DFT results

B2 LaMg in Pm-3m; BLYP; volume 32.5 Å³/atom [expt.: volume 31.29 Å³/atom (diffraction)]
alpha-GeS; PBE0; volume 21.9 Å³/atom [expt.: volume 20.54 Å³/atom (diffraction)]